Computed values

Q: What does DFT (LDA) give for the neutral point defect V_Ga (site 3 of 4) in Ga4Al4P7As in P1, no. 1 (32-atom simulation cell, with respect to the elemental phases) (remark: doubtful: it includes the strain energy of another functional's geometry)?
A: The defect formation enthalpy ΔHf is 4.52 eV.

Q: What does TASK give for a (10-10)-oriented NaSrBi surface in P-62m, no. 189 (21.6 Å thin film)?
A: The ionisation energy is 2.73 eV.

Q: What does DFT-PBEsol give for the (10-10) surface of In4PAs3 in R-3m (3.4 Å film)?
A: The calculated electronic band gap is 0.00 eV.

Task: estimate the DFT (LDA) result for the neutral point defect V_As (site 2 of 3) in GaAlBAs3 in Cm, no. 8 (36-site supercell) (remark: doubtful: the moment doesn't fit the electron count, so bands are partly filled on this k-mesh).
Answer: total magnetic moment per cell 0.548 μB and largest atomic spin magnetic moment 0.226 μB

Q: What does LAK give for the (100) surface of Ge2STe in P21/m (11.5 Å film)?
A: The conduction band minimum below the vacuum level is 3.39 eV.

Task: estimate the DFT-PBEsol result for a neutral In-on-Al antisite (next to 10 Al and 2 In) in InAl8 in I4/mmm (27-atom cell) (remark: doubtful).
Answer: density of electronic states g(E) within roughly 0.4 eV on either side of the Fermi level 0.440 states/eV per atom

Q: What does DFT-r2SCAN give for the (110) surface of Ca2BiAs in P4/mmm (5.0 Å film)?
A: The mean nearest-neighbor separation is 3.026 Å, the film thickness measured between the outermost atomic centers is 2.949 Å and the shortest interatomic distance is 3.011 Å.

Q: What does DFT-HSE06 give for Ga7Te10 in R32?
A: The formation enthalpy is -0.43 eV per atom.
Measurements on it find a formation enthalpy of -958 kJ/mol (relying on a tabulated enthalpy of Ga₂Te₃, at 298 K, by the electromotive force method).

Task: estimate the WC result for the point defect B_Ge in GeTe2 (germanium ditelluride) in I-42d, no. 122 (sublattice concentration 1/16) (remark: doubtful: it includes the strain energy of another functional's geometry).
Answer: ΔE_sub 0.57 eV

Q: What does DFT-PBEsol give for SrSnO3 (strontium stannate) in Imma, no. 74?
A: The lattice parameter a is 5.710 Å, the cell length b is 8.043 Å and the lattice parameter c is 5.763 Å.

Task: estimate the r²SCAN+D3(BJ)-ATM result for BaO in P63/mmc.
Answer: mean atomic volume 24.7 Å3/atom

Q: What does DFT-r2SCAN give for FeRu2B3 in R32, no. 155?
A: The density is 8.506 g/cm³, the mean nearest-neighbor separation is 2.112 Å, the lattice parameter a is 4.842 Å, the lattice parameter c is 8.377 Å, the average distance d_avg from Ru to the 6 nearest atoms is 2.145 Å and the average distance d_avg from Fe to the 6 nearest atoms is 2.114 Å.

Task: estimate the DFT (LDA) result for a (100)-oriented CdZn4S5 surface in Imm2, no. 44 (5.8 Å thin film).
Answer: ionisation energy 6.25 eV

Task: estimate the DFT-r2SCAN result for the point defect In_Mg in MgHf2Zr in P4mm, no. 99 (sublattice concentration 1/9).
Answer: ΔE_sub -1.08 eV

Task: estimate the DFT-r2SCAN result for the neutral point defect V_Au (site 3 of 4) in Ba2Au5Ge3 in P-4m2, no. 115 (30-site supercell).
Answer: average displacement of first-nearest-neighbor atoms away from the defect site 0.138 Å and largest displacement of a host atom 0.190 Å

Q: What does DFT-HSE06 give for the (100) surface of Mg4NiO5 in C2/m (12.8 Å film)?
A: The net magnetization is 0.20 μB per atom.

Task: estimate the HSE12 result for a (001) film of AgBS2 (about 9 Å thick (on the ordered crystal's own axes), with Se for the outermost S).
Answer: calculated direct gap Eg,dir 3.035 eV

Q: What does DFT-HSE06 give for As substituting for Si (site 4 of 11) in Si11C in P3m1 (9.09% As)?
A: The density of electronic states g(E) within roughly 0.4 eV on either side of the Fermi level is 0.242 states/eV per atom.

Task: estimate the MVS result for Re substituting for Ta (3-fold site) in Ba5Ta4O15 in P-3m1 (1 in 4).
Answer: total magnetic moment per cell 2.011 μB and largest atomic spin magnetic moment 1.396 μB

Q: What does DFT-HSE06 give for the neutral point defect V_Mg (next to 3 Ir, 7 Mg and 4 Pd) in Mg6IrPd2 in P-3m1, no. 164 (36-atom simulation cell, with respect to the elemental phases) (remark: doubtful: it includes the strain energy of another functional's geometry)?
A: The defect formation enthalpy ΔHf is -0.05 eV.

Q: What does DFT-HSE06 give for Tl3In2I5 in C2/m, no. 12?
A: The calculated electronic band gap is 2.32 eV.

Task: estimate the HISS result for a (11-20)-oriented SrCaAg2As2 surface in P-3m1, no. 164 (6.7 Å thin film).
Answer: ionisation energy 4.38 eV

Task: estimate the DFT-HSE06 result for Mg6STe3Se2 in C2/m, no. 12.
Answer: calculated electronic band gap 1.71 eV

Q: What does MN15 give for the point defect La_Ba in Ba3NiO4 in R-3c, no. 167 (sublattice concentration 1/12) (remark: doubtful)?
A: The calculated widest DOS gap near the Fermi level EF is 3.584 eV.

Q: What does r²SCAN+SOC give for a (10-10)-oriented Zr6CN2 surface in P-31m, no. 162 (19.6 Å thin film) (remark: doubtful: it includes the strain energy of another functional's geometry)?
A: The γ_surf is 1.99 J/m².

Task: estimate the DFT-HSE06 result for Ca2Zn3 in Immm, no. 71.
Answer: density of electronic states g(E) within roughly 0.2 eV on either side of the Fermi level 0.465 states/eV per atom

Q: What does rVV10 give for the point defect Sn_Bi in BiTeSe4 in P-1, no. 2 (sublattice concentration 1/6)?
A: The lattice parameter a is 4.048 Å, the cell length b is 6.471 Å, the lattice parameter c is 7.001 Å, the average distance from the dopant site to its 6 nearest neighbors is 2.798 Å and the relative variation of the volume per atom is -0.596 %.

Task: estimate the PET-OMat-S (machine-learned potential) result for the point defect Co_Rh in Ti3IrRhIn3 in P3, no. 143 (sublattice concentration 1/6).
Answer: ΔE_sub 0.97 eV

Q: What does rev-vdW-DF2 give for a (001)-oriented Cr2Al3 surface in P4132, no. 213 (11.3 Å thin film) (remark: doubtful: the cells may be in different spin or electronic states, so their differences needn't come from the stated change)?
A: The net magnetization is 0.04 μB per atom.

Q: What does DFT-HSE06 give for a (010)-oriented ZrCoSi surface in P21/m, no. 11 (3.8 Å thin film) (remark: doubtful)?
A: The calculated direct gap Eg,dir is 0.454 eV.

Q: What does DFT-HSE06 give for a (110)-oriented Y2NiF8 surface in C2/m, no. 12 (16.5 Å thin film)?
A: The ionisation energy is 7.81 eV.

Q: What does DFT-PBEsol give for LN-type zinc metatitanate?
A: The calculated widest DOS gap near the Fermi level EF is 2.892 eV and the calculated HOMO-LUMO energy gap ΔEHL is 2.892 eV.
In the lab, ZnTiO3 (R-3) shows a band gap of 3.1 eV.